DFT results

DFT (r2SCAN) gives aluminum on the iron site in C16 Zr2Fe (site fraction 1/8) a unit-cell parameter a of 6.321 Å, a c lattice constant of 5.692 Å, a mean dopant–neighbour distance over the 10 closest atoms of 2.833 Å and a per-atom volume change ΔV/V0 of 2.083 %.
DFT (PBEsol) predicts that Co3Ni2Si10 (C2/m) has a unit-cell parameter a of 6.533 Å, a b-axis lattice constant of 3.768 Å and a c lattice constant of 15.53 Å.
In experiments on unstrained KLiTe (P4/nmm), a = 4.839, c = 7.717 Å (diffraction). DFT (PBEsol) gives KLiTe (P4/nmm) (ε_biaxial = +1.5%, strain plane (001)) a unit-cell parameter a of 4.849 Å and a c lattice constant of 7.550 Å.
DFT (PBEsol) gives silver on the magnesium site (site 2 of 3) in Mg3PAs (Pm) (site fraction 1/18) a unit-cell parameter a of 4.124 Å, a b-axis lattice constant of 4.344 Å, a c lattice constant of 6.279 Å, a mean dopant–neighbour distance over the 4 closest atoms of 2.666 Å and a per-atom volume change ΔV/V0 of -1.061 %.
DFT (PBEsol) gives hafnium on the titanium site in TiNbSi4 (F222) (site fraction 1/6) a unit-cell parameter a of 4.806 Å, a b-axis lattice constant of 8.276 Å, a c lattice constant of 8.595 Å, a mean dopant–neighbour distance over the 14 closest atoms of 2.867 Å and a per-atom volume change ΔV/V0 of 1.064 %.
DFT (PBEsol) gives nitrogen on the oxygen site (3-fold site) in Cs2PbO3 (Cmcm) (N doping level: 16.7%) a unit-cell parameter a of 11.25 Å, a b-axis lattice constant of 7.881 Å, a c lattice constant of 6.074 Å, a mean distance between the dopant and the closest atom of 2.126 Å and a per-atom volume change ΔV/V0 of 1.393 %.
DFT (PBEsol) predicts that Ag2SnTe3 (Imm2) has a unit-cell parameter a of 4.556 Å, a b-axis lattice constant of 13.42 Å, a c lattice constant of 6.317 Å, a ρ of 6.166 g/cm^3, an average distance from each atom to its closest neighbor of 2.728 Å and a min. internuclear distance of 2.714 Å.
DFT (PBE) gives YSi2TaO8 (I-4m2) a unit-cell parameter a of 6.727 Å and a c lattice constant of 5.987 Å.
PBE+D3(BJ) gives phosphorus on the sulfur site (site 2 of 7) in W2Mo2S7Se (P3m1) (site fraction 1/28) a unit-cell parameter a of 3.172 Å, a c lattice constant of 24.16 Å, a mean dopant–neighbour distance over the 3 closest atoms of 2.419 Å and a per-atom volume change ΔV/V0 of -0.459 %.
Experimentally, AgInSe2 (chalcopyrite, I-42d) has a density of 5.81 g/cm³ (X-ray). DFT (PBEsol) gives silver indium selenide (P3m1) a unit-cell parameter a of 4.288 Å, a c lattice constant of 6.927 Å, a ρ of 5.730 g/cm^3, an average distance from each atom to its closest neighbor of 2.578 Å and a min. internuclear distance of 2.530 Å.
DFT (PBEsol) gives bismuth on the germanium site in GeSiO4 (Cmmm) (site fraction 1/4) a unit-cell parameter a of 6.165 Å, a b-axis lattice constant of 6.330 Å, a c lattice constant of 2.868 Å, a mean dopant–neighbour distance over the 6 closest atoms of 2.121 Å and a per-atom volume change ΔV/V0 of 8.149 %.
PBE+D3(BJ) predicts that Pb substituting for Bi in BiVS4 (P-6m2) (1 in 4) has a unit-cell parameter a of 3.463 Å, a c lattice constant of 11.13 Å, a mean dopant–neighbour distance over the 6 closest atoms of 2.692 Å and a per-atom volume change ΔV/V0 of -4.187 %.
DFT (PBEsol) gives cadmium on the indium site (site 1 of 2) in InGaP2 (P3m1) (Cd doping level: 25%) a unit-cell parameter a of 7.937 Å, a c lattice constant of 6.598 Å, a mean dopant–neighbour distance over the 4 closest atoms of 2.503 Å and a per-atom volume change ΔV/V0 of -0.720 %.
Experimentally, BaTiS3 (P63/mmc) has a = 6.756, c = 5.798 Å (diffraction). DFT (PBE) gives hexagonal barium titanium sulfide (P6_3/mmc) a unit-cell parameter a of 6.783 Å, a c lattice constant of 5.833 Å, a ρ of 4.021 g/cm^3, an average distance from each atom to its closest neighbor of 2.626 Å and a mean separation ⟨d⟩ between titanium and its 6 closest neighbors of 2.434 Å.
DFT (PBE) predicts that PtNiSi2 (Pmn21) has a unit-cell parameter a of 3.520 Å, a b-axis lattice constant of 5.398 Å, a c lattice constant of 5.832 Å, a ρ of 9.288 g/cm^3, an average distance from each atom to its closest neighbor of 2.365 Å and a min. internuclear distance of 2.360 Å.
DFT (r2SCAN) gives HfTi4N5 (R-3m) a unit-cell parameter a of 3.043 Å and a c lattice constant of 37.13 Å.
DFT (PBEsol) gives lead on the aluminum site in InAlPSb (P3m1) (site fraction 1/9) a unit-cell parameter a of 4.287 Å, a c lattice constant of 6.977 Å, a mean dopant–neighbour distance over the 4 closest atoms of 2.820 Å and a per-atom volume change ΔV/V0 of 2.023 %.
DFT (PBEsol) predicts that an atomically thin sheet of Bi2Sb2Se3Te3 has a unit-cell parameter a of 4.166 Å, a b-axis lattice constant of 7.227 Å and a thickness between the outermost atoms of 7.403 Å.
DFT (LDA) gives Ti substituting for Mn in MnPtGa (P63/mmc) (8.33% Ti) a unit-cell parameter a of 4.270 Å, a c lattice constant of 5.232 Å, a mean dopant–neighbour distance over the 14 closest atoms of 2.772 Å and a per-atom volume change ΔV/V0 of 0.345 %.
rev-vdW-DF2 predicts that WMo3Te8 (Pmm2) has a unit-cell parameter a of 3.535 Å, a b-axis lattice constant of 14.07 Å and a c lattice constant of 6.124 Å.
DFT (r2SCAN) predicts that Sn3Ge3N8 (P-6) has a unit-cell parameter a of 8.443 Å and a c lattice constant of 3.250 Å.
Measurements on SrTiO3 (Pm-3m) find a = 3.91 Å (single crystal, substrate, X-ray diffraction). DFT (LDA) gives cubic SrTiO3 (Pm-3m) a unit-cell parameter a of 3.855 Å.
DFT (PBEsol) gives Zr2AlN MAX phase a unit-cell parameter a of 3.222 Å, a c lattice constant of 14.32 Å, a ρ of 5.765 g/cm^3, an average distance from each atom to its closest neighbor of 2.429 Å and a min. internuclear distance of 2.248 Å.
DFT (PBEsol) gives cadmium on the indium site in HgIn2 (I4/mmm) (Cd doping level: 25%) (remark: doubtful) a unit-cell parameter a of 3.304 Å and a c lattice constant of 13.11 Å.
DFT (r2SCAN) gives nitrogen on the carbon site (site 2 of 8) in TaSi3C4 (P3m1) (N doping level: 4.17%) a unit-cell parameter a of 3.131 Å, a c lattice constant of 21.16 Å, a mean dopant–neighbour distance over the 4 closest atoms of 2.020 Å and a per-atom volume change ΔV/V0 of -0.354 %.
DFT (PBEsol) gives Bi substituting for Se in trigonal Se (P3221) (under +1.6% of biaxial strain in the (0001) plane, 1 in 27) a unit-cell parameter a of 4.123 Å, a c lattice constant of 5.121 Å, a mean dopant–neighbour distance over the 2 closest atoms of 2.750 Å and a per-atom volume change ΔV/V0 of 0.991 %.
DFT (PBEsol) gives hafnium on the niobium site (site 2 of 2) in TaNb2CN2 (Imm2) (with 25% hafnium and +1.5% equibiaxial strain parallel to (001) in the ordered crystal's frame) a unit-cell parameter a of 3.148 Å, a b-axis lattice constant of 4.445 Å, a c lattice constant of 9.367 Å, a mean dopant–neighbour distance over the 6 closest atoms of 2.229 Å and a per-atom volume change ΔV/V0 of 0.301 %.
DFT (PBE) predicts that LuCoMnSi2 (I-4m2) has a unit-cell parameter a of 3.862 Å, a c lattice constant of 9.892 Å, a ρ of 7.766 g/cm^3, an average distance from each atom to its closest neighbor of 2.442 Å and a min. internuclear distance of 2.306 Å.
DFT (PBEsol) gives GaAl2As3 (Imm2) a unit-cell parameter a of 4.024 Å, a b-axis lattice constant of 12.06 Å and a c lattice constant of 5.683 Å.
DFT (PBE) predicts that indium on the tin site in SnSi7 (R3m) (site fraction 1/4) has a unit-cell parameter a of 3.950 Å, a c lattice constant of 39.31 Å, a mean dopant–neighbour distance over the 4 closest atoms of 2.544 Å and a per-atom volume change ΔV/V0 of -0.313 %.
When AgI (cubic) is measured, the density is 5.683 g/cm³ (303 K). DFT (PBEsol) gives silver iodide (Fm-3m) a unit-cell parameter a of 5.984 Å, a ρ of 7.277 g/cm^3, an average distance from each atom to its closest neighbor of 2.992 Å and a mean separation ⟨d⟩ between iodine and its 6 closest neighbors of 2.992 Å.
DFT (PBE) gives half-Heusler MnNiAs a unit-cell parameter a of 5.642 Å, a ρ of 6.973 g/cm^3, an average distance from each atom to its closest neighbor of 2.443 Å and a min. internuclear distance of 2.443 Å.